Computed values

NbMo₂Al [P4/mmm]
functional: DFT-HSE06
density of electronic states g(E) within roughly 0.4 eV on either side of the Fermi level: 0.666 states/eV per atom
Voigt–Reuss–Hill shear modulus: 71.49 GPa
Young's modulus (Voigt–Reuss–Hill average): 192.8 GPa
second-order elastic constant C11: 314.1 GPa
second-order elastic constant C12: 143.8 GPa
second-order elastic constant C13: 185.9 GPa

ZnSiP2 [R3m]
functional: MACE-MPA-0 (machine-learned potential)
volume: 19.6 Å³ per atom

MnFeIr₄Co₂ [Pmmm], 1 + 1 superlattice
functional: r2SCAN+rVV10
remark: doubtful
Voigt–Reuss–Hill shear modulus: 137.8 GPa
Young's modulus (Voigt–Reuss–Hill average): 300.8 GPa
μ_orb of the most magnetic element: 0.068 μ_B
ν_VRH: 0.091
longitudinal sound speed in the polycrystalline material: 4.339 km/s
S-wave velocity of the polycrystalline material: 2.910 km/s

IrGa₂ [C2/m]
functional: DFT-PBEsol
volume: 15.3 Å³ per atom
experimental value: IrGa2 (Cmcm): volume 15.32 Å³/atom (diffraction)